Calculated properties

formula  space group  system  functional  result  observed
copper indium oxide  P4/mmm  at 12 GPa  DFT-PBE  volume 11.3 Å3/atom  CuInO2 (R-3m) at ambient pressure: volume = 13.60 Å³/atom (diffraction)
ZrSnSSe3  P3m1  +2% biaxial strain in the (0001) plane  PBE+D3(BJ)  strain component in the direction normal to (0001) -1.254 %  -